DFT results

[DFT (r2SCAN)] Pb6SSeTe4 (space group Cm), -3% biaxial strain in the (100) plane: energy difference ΔE with respect to the unstrained lattice = 19.72 meV/atom, avg. in-plane stress (+ = tension) = -3.535 GPa
[hybrid DFT (HSE06)] GaRh₂As (space group Pmc2₁): computed band gap Eg = 0.0 eV
[HSEsol] Bi₂LuY (space group P4/mmm), with the lattice vectors of YUBi₂: DOS near EF (about ±0.2 eV) = 0.087 states/eV per atom
[PET-OMat-S+D3(BJ) (machine-learned potential)] MnKF₃ (space group I4/mcm) (remark: not the ground state): atomic volume = 15 A^3/atom [lab value: MnKF3 (Pm-3m): volume 14.66 Å³/atom (190 K, diffraction)]